First-principles data

We ran PBEsol on Hf$_{3}$Ni$_{2}$Si$_{3}$ in Cmcm (+3.6% biaxial strain in the (100) plane) and found that its volume is 15 Å³ per atom. As measured, unstrained Hf3Ni2Si3 (Cmcm) has a volume of 15.35 Å³/atom (diffraction).